Within PBEsol, magnesium germanium nitride (MgGeN$_{2}$) (space group R$\bar{3}$m) is found to have a static dielectric constant of 22.0.
Within r2SCAN+D3(BJ), CdSrNBr (space group R$\bar{3}$m) is found to have a hole mass (harmonic mean over directions) of 0.743 m_e.
ZnHg$_{5}$Se$_{2}$Te$_{4}$ (space group P3m1) was studied in Stillinger-Weber (force field), where its bulk modulus equals 47 GPa.
SnCdPb$_{2}$Te$_{4}$ (space group R$\bar{3}$m) was studied in PBEsol, where its elastic constant C44 equals 24.88 GPa, its Poisson's ratio (Hill average) equals 0.318, its longitudinal speed of sound in a polycrystal equals 3.110 km/s, its transverse speed of sound in a polycrystal equals 1.606 km/s and its elastic Debye temperature equals 170.2 K.
Within r2SCAN, Zn$_{2}$Mg$_{3}$S$_{2}$SeTe$_{2}$ (space group Cm) is found to have a mean electronic relative permittivity of 5.261 and a long-wavelength refractive index (mean over directions) of 2.294.
As measured, MgF2 (P42/mnm) has a volume of 10.73 Å³/atom (diffraction). tetragonal magnesium difluoride was studied in r2SCAN, where its volume equals 10.8 Å³ per atom.
Pt$_{3}$Ti$_{2}$Mg (space group P4/mmm) was studied in PBEsol, where its volume equals 15.1 Å³ per atom.
BiAlF6 (space group R-3) was studied in HSE06, where its calculated smallest direct gap equals 7.073 eV.